DFT results

Calculations on LiAg₃Cl₂Br₂ (No. 99) (+2% uniaxial deformation along [100]) with PBE0@PBE yield a calculated E_gap of 2.9 eV.
Calculations on ordered In₀.₅Ga₀.₅Sb (No. 156) (-3.6% (10-10) biaxial strain) with HSE06 (remark: doubtful: the step to a band edge, which was taken from another method's bands, may not hold here) yield a calculated E_gap of 0.0 eV. Experiment gives unstrained In0.5Ga0.5Sb (alloy, F-43m) a band gap of 0.34 eV.
With PBEsol, we obtain for zirconium tin oxide (Zr₅Sn₃O) (No. 193) a calculated E_gap of 0.0 eV.
With HSE06@PBE, we obtain for ordered Ge₀.₅Si₀.₅C (No. 115) (-2.25% (001) biaxial strain) a calculated E_gap of 2.2 eV.
With PW91, we obtain for Pb2Sn4SSe5 (Cm) (-0.5% uniaxial strain along [001]) a calculated E_gap of 0.2 eV.
Calculations on Al₂NP (No. 160) (+0.75% (0001) biaxial strain) with PBE+D3(BJ) yield a calculated E_gap of 0.0 eV.
Calculations on cubic perovskite barium zirconate (+4.5% (001) biaxial strain) with HSE06@PBE yield a calculated E_gap of 4.6 eV. Experiment gives unstrained BaZrO3 (cubic perovskite, Pm-3m) a band gap of 5.3 eV.
Calculations on ordered W₀.₅Mo₀.₅Se₂ (No. 164) (+3% (0001) biaxial strain) with optB88-vdW yield a calculated E_gap of 0.6 eV. Experiment gives W0.5Mo0.5Se2 (monolayer, P63/mmc) an optical gap of 1.65 eV (monolayer, 12 K, photoluminescence).